[MACE-MPA-0 (machine-learned potential)] aluminum tantalate (space group Cmc2_1): formation energy = -2.88 eV per atom
[PET-OMat-S (machine-learned potential)] Hg3Cd5S7Se (space group R3m), uniaxial strain ∥ [0001]: +4.5%: energy relative to the unstrained cell = 10.83 meV/atom, uniaxial stress, positive in tension = 2.922 GPa
[r2SCAN] Na4MoWO8 (sodium molybdenum tungsten oxide) (space group F-43m), uniaxial strain ∥ [110]: -1.2%: volume = 13.3 Å³ per atom
[PBEsol] hexagonal close-packed nickel: density of states within about 0.2 eV of the Fermi level = 1.979 states/eV per atom, spin polarisation near the Fermi level = -82.97 %, largest spin moment on one atom = 0.697 μB [observed: Ni (Fm-3m): ordered moment = 0.62 μB (for Ni, neutron scattering)]
[optB88-vdW] TiSnO2S (space group Pmm2) (remark: doubtful: it relaxed to a cell whose proportions differ from the given one's by over 8%): volume = 16.7 Å³ per atom
[r2SCAN+rVV10] TaMoSe4 (tantalum molybdenum selenide) (space group P-6m2), uniaxial strain ∥ [11-20]: +1.6%: density of states within about 0.2 eV of the Fermi level = 0.406 states/eV per atom
[PBE+D3(BJ)] Mo3TaS5Se3 (space group Pm), uniaxial strain ∥ [001]: -1.5%: longest distance from S to its first shell of neighbours = 2.437 Å, mean transverse strain = 0.079 %
[PBEsol] ordered CoGe0.25Si0.75 (space group R3): formation energy = -0.60 eV per atom
[PBEsol] ZrMo5N6 (zirconium molybdenum nitride) (space group C2/m): volume = 10.1 Å³ per atom
[AM05] HfZrNb2O8 (hafnium zirconium niobium oxide) (space group Pmm2), (001) in-plane biaxial strain of +2.25% (remark: doubtful: the average over energy may be far from the value at the Fermi level itself, and can even change the other way): density of states within about 0.4 eV of the Fermi level = 0.500 states/eV per atom
[PBE] YTaReZn intermetallic (space group F-43m): volume = 18.4 Å³ per atom
[r2SCAN] In3V3As8 (indium vanadium arsenide) (space group Pm) (remark: doubtful): density of states within about 0.4 eV of the Fermi level = 0.467 states/eV per atom, spin polarisation near the Fermi level = -8.26 %, largest spin moment on one atom = 1.012 μB
[LDA] In6AlP7 (indium aluminum phosphide) (space group I-4m2), biaxially strained by +4.5% in the (001) plane, cell otherwise fixed: calculated band gap = 0.34 eV
[PBEsol] Hf6CN5 (space group P-3m1), +1% uniaxial strain along [1-100]: density of states within about 0.4 eV of the Fermi level = 0.271 states/eV per atom, energy relative to the unstrained cell = 1.323 meV/atom, uniaxial stress, positive in tension = 3.847 GPa
[PET-OMat-S (machine-learned potential)] PtCu3Sn4 (space group P2/m), -1% biaxial strain in the (010) plane: volume = 19.6 Å³ per atom
[PBEsol] CoCuAl5 intermetallic (space group Cm), uniaxially strained by +2.4% along [010], zero transverse strain: density of states within about 0.2 eV of the Fermi level = 0.396 states/eV per atom, energy relative to the unstrained cell = 5.486 meV/atom, uniaxial stress, positive in tension = 4.988 GPa
[MACE-MPA-0 (machine-learned potential)] KAgBrI (space group R3m): lowest optical phonon at the zone centre (negative if imaginary) = 22.71 cm⁻¹
[PBEsol] Mn2FePtPd4 (space group Pmm2) (remark: not the ground state): net magnetic moment = 1.51 μB per atom
[PBE] TiV4Si3 (titanium vanadium silicide) (space group I4/mcm), (001) in-plane biaxial strain of +3%: volume = 14.0 Å³ per atom
[PBE] ZrPdSi2 (space group Pmc21): density of states within about 0.2 eV of the Fermi level = 0.523 states/eV per atom
[PET-OMAD-S (machine-learned potential)] CaPbTe2 (calcium lead telluride) (space group P4/mmm): elastic constant C44 = 11.93 GPa, Poisson's ratio (Hill average) = 0.274, longitudinal speed of sound in a polycrystal = 3.299 km/s, transverse speed of sound in a polycrystal = 1.841 km/s, elastic Debye temperature = 191.2 K
[vdW-DF] Mo3ReS8 (molybdenum rhenium sulfide) (space group Imm2), (010) in-plane biaxial strain of -1%: density of states within about 0.4 eV of the Fermi level = 0.266 states/eV per atom, energy relative to the unstrained cell = 2.030 meV/atom, mean in-plane stress, positive in tension = -1.697 GPa
[PBEsol] TaSi3CGe3 (space group Cm): formation energy = 0.37 eV per atom
[PBEsol] NiAlF5 (nickel aluminum fluoride) (space group C2/m), (001) in-plane biaxial strain of -0.8%: volume = 11.1 Å³ per atom